Formula	Symmetry	Case	experimental value	Theory	Volume [Å³/atom]
PbTe	P63/mmc	+0.8% uniaxial strain along [11-20]	unstrained PbTe (Fm-3m): volume 33.61 Å³/atom (298 K, diffraction)	HSE06	35.3